| Formula | Symmetry | System | measured | Theory | Remark | Magnetic moment [μB/atom] |
|---|---|---|---|---|---|---|
| Fe₅Ir | C2/m | - | - | r2SCAN+rVV10 | - | 2.43 |
| LaMn₂GeSi | I4mm | - | - | PBEsol+SOC | - | 0.70 |
| Co2Ni3Ag | P4/mmm | - | - | r2SCAN | - | 1.00 |
| Mn₂FePb | P4/mmm | - | - | PBEsol+SOC | - | 2.00 |
| VSe (vanadium monoselenide) | P6₃/mmc | +1% uniaxial strain parallel to [0001] | - | PBEsol | not the ground state | 1.01 |
| CrSb₂ (chromium diantimonide) | I4/mcm | - | saturation moment per atom = 0.4 μB (saturation moment) | OFR2 | - | 0.70 |
| CoIn2Cu | P4/mmm | - | - | PBEsol | not the ground state | 0.16 |
| Ni₄Ag | C2/m | - | - | HSEsol | - | 0.68 |
| MnHfF₆ | P1̄ | - | - | HSE06 | doubtful | 0.00 |
| Heusler NbCo₂Al | - | ε_biax = -0.8% in the (001) plane | unstrained NbCo2Al (Fm-3m): saturation moment per atom = 0.338 μB (at 4.2 or 5 K) | r2SCAN+SOC | - | 0.50 |
| ZrMoSe2Te2 | P2/m | - | - | revTPSS | - | 0.11 |
| Pd4Ni | I4/mmm | - | - | PBEsol | - | 0.42 |
| NiPt₂ | I4/mmm | - | - | HSE06 | - | 0.58 |
| Mn₈N | Fm3̄m | - | - | LDA (VWN) | doubtful: the result may owe much to the strain of another method's geometry | 2.56 |
| spinel MgV2O4 | Fd-3m | +3% biaxial strain in the (001) plane, other dimensions held | - | optB88-vdW | not the ground state | 0.57 |
| Mo₂TiS₃Se₃ | R3 | at the lattice parameters of Zr₂TiS₃Se₃ | - | PBEsol+SOC | - | 0.24 |